Computed values

Within PBE+D3, ε-Cu3Sn(100) (Pmmn, no. 59) (4.2 Å thick film) is found to have an average DOS within approximately ±0.2 eV of the Fermi level of 0.495 states/eV per atom.

Within optB88-vdW, Va_N^0 (next to 4 Hf and 2 Ti) in HfTi2N3 (I4/mmm, no. 139) (30-atom supercell, elemental reference states) (remark: doubtful: it includes the strain energy of another functional's geometry) is found to have a ΔEf of 3.92 eV.

Within PBE, SnGeO4(010) (Cmmm, no. 65) (9.8 Å thick film) is found to have an E_vac − E_CBM of 6.50 eV.

A sheet of WTiTe2Se2 was studied in r2SCAN (remark: doubtful: it includes the strain energy of another functional's geometry), where its mixing energy relative to isostructural WTiTe4 and WTiSe4 sheets equals -4.262 meV per atom.

IrPtAl3(11-20) (P3m1, no. 156) (8.4 Å thick film) was studied in WC, where its average DOS within approximately ±0.2 eV of the Fermi level equals 0.476 states/eV per atom.

Va_Sn^0 in Ag3Cu3AlSn (Pm, no. 6) (32-atom supercell, elemental reference states) was studied in PBEsol (remark: doubtful: it includes the strain energy of another functional's geometry), where its ΔEf equals 1.64 eV.

Within PBE, Ti3MoN2(100) (Imm2, no. 44) (4.2 Å thick film) is found to have an average DOS within approximately ±0.2 eV of the Fermi level of 0.879 states/eV per atom.

Cu2GaBSe4 (I-4, no. 82) was studied in PBEsol, where its lowest zone-center optical phonon frequency (negative if imaginary) equals 65.17 cm^-1.

The (10-10) surface of Lu4IrCuZn2 (R-3m) (5.5 Å film) was studied in r2SCAN (remark: doubtful), where its average DOS within approximately ±0.2 eV of the Fermi level equals 0.759 states/eV per atom.

Within LDA, Va_Ge^0 in Mg4SiGe (P4/mmm, no. 123) (24-atom supercell, elemental reference states) (remark: doubtful) is found to have a ΔEf of 2.17 eV.

A sheet of In4TeSeS2 (Cm, no. 8) (number of layers: 2) was studied in HSE06@PBE, where its computed VBM–CBM gap equals 1.79 eV.

A sheet of 2H-tungsten ditelluride (1 layer thick) was studied in r2SCAN, where its E_vac − E_CBM equals 3.57 eV.

Va_In^0 in β-W-type Nb3In (32-atom simulation cell) was studied in PBEsol, where its average outward breathing displacement of the defect's nearest neighbours equals -0.068 angstrom and its largest host-atom relaxation distance equals 0.068 angstrom.

Zr3CN2(10-10) (P-3m1, no. 164) (11.4 Å thick film) was studied in PBE, where its mean nearest-neighbor separation equals 2.197 angstrom, its slab thickness between the outermost nuclei equals 10.02 angstrom and its shortest nearest-neighbor distance equals 2.036 angstrom.

rhombohedral bismuth(10-11) (7.6 Å thick film) was studied in WC, where its computed VBM–CBM gap equals 0.00 eV. Measurements on bulk Bi (R-3m) find a smallest direct gap of 0.01 eV (semimetal, gap at L point, approximate).

CuAu-ordered AlGaN2 (P-4m2) was studied in rSCAN (remark: doubtful: it includes the strain energy of another functional's geometry), where its mixing enthalpy with respect to F-43m GaN and F-43m AlN equals 0.561 meV per atom.

Within PBE, RuCo3Si4 (R3, no. 146) is found to have an a of 6.384 angstrom and a c of 7.873 angstrom.

A sheet of monoclinic As2Se3 (P21/c) (1 layer) was studied in r2SCAN+D3(BJ), where its cleaving energy equals 0.32 J/m2.

Within HSE06, Sn_Ga (site 3 of 3) in GaAlAs2 (P3m1, no. 156) (1-in-9 replacement) (remark: doubtful: the moment doesn't fit the electron count, so bands are partly filled on this k-mesh) is found to have a computed widest gap in the density of states around EF of 1.221 eV, a computed electronic gap between occupied and empty levels of 0.000 eV, a total spin magnetic moment of the cell of 0.500 Bohr magnetons and a largest local magnetic moment (spin contribution) of 0.051 Bohr magnetons.

A sheet of Al5InSe4S2 was studied in r2SCAN, where its E_form equals -0.84 eV per atom.

Within PBE, ZrTiN2 (P-6m2, no. 187) is found to have an E_form of -1.62 eV per atom.

I_Te (next to 3 Be and 1 Cd) in BeCd2Te3 (P3m1, no. 156) (1-in-12 replacement) was studied in PBEsol, where its substitutional energy equals 0.68 eV.

HgZnSSe(11-20) (P3m1, no. 156) (10.1 Å thick film) was studied in MACE-MPA-0 (machine-learned potential), where its surface energy per unit area equals 0.13 J/m2.

Within PBE, Ti2SiTe6(010) (C2/m, no. 12) (5.4 Å thick film) is found to have a surface energy per unit area of 0.46 J/m2.

K2AgBiSb2 (P-4m2, no. 115) was studied in r2SCAN+D3(BJ), where its average DOS within approximately ±0.4 eV of the Fermi level equals 0.118 states/eV per atom.

N_O in HfSiO (P4/nmm, no. 129) (1-in-8 replacement) was studied in PBEsol, where its a equals 3.258 angstrom, its c equals 7.190 angstrom, its average nearest-neighbor distance at the 5-coordinate dopant site equals 2.280 angstrom and its relative change in mean atomic volume equals -0.132 %.

Within r2SCAN, Ga substituting for Al in Ti3Al (P63/mmc) (1 in 6) is found to have an a of 5.743 angstrom, a c of 4.630 angstrom, an average nearest-neighbor distance at the 12-coordinate dopant site of 2.847 angstrom and a relative change in mean atomic volume of -0.371 %.

Within rVV10, a sheet of orthorhombic GeS (Pnma) (2 layers) is found to have a VBM depth below vacuum of 5.13 eV. Experimentally, GeS (orthorhombic (GeS-type, Pnma)) has an ionisation energy of 5.7 eV (photoemission).

Within r2SCAN, FeNiTe2 (P-3m1) is found to have a computed VBM–CBM gap of 0.00 eV.

Within PBEsol, TiSnSe4 (C2/m, no. 12) (remark: doubtful: it includes the strain energy of another functional's geometry) is found to have an E_form of -0.68 eV per atom.

Within MACE-MPA-0 (machine-learned potential), Sb_Ge^0 (site 1 of 2) in Ge2BiSb3Te8 (Pm, no. 6) (28-atom supercell, elemental reference states) (remark: doubtful: it includes the strain energy of another functional's geometry) is found to have a ΔEf of 0.08 eV.

Within HSE06, the (110) surface of AlSb (F-43m) (13.1 Å film) is found to have a VBM depth below vacuum of 5.28 eV. Experiment gives it an ionisation energy of 5.22 eV ((110) face).